Q: What does rev-vdW-DF2 give for As2SSe2 (#166) (uniaxial ε_[11-20] = +2.4%, ε_⊥ = 0) (remark: doubtful: the gap is so narrow that the bands may be inverted)?
A: The hole mass (harmonic mean over directions) is 0.224 m_e.

Q: What does HLE17 give for PbZn3S2Se2 (#25) (remark: doubtful)?
A: The hole mass (harmonic mean over directions) is 1.193 m_e.

When FeNi3 (Pm-3m) is measured, the volume is 11.14 Å³/atom (diffraction).
Q: What does SevenNet-l3i5 (machine-learned potential) give for FeNi3 (#139) (remark: not the ground state)?
A: The volume is 11 Å³/atom.

Q: What does r2SCAN meta-GGA give for GeTe2 (#205)?
A: The volume is 31 Å³/atom.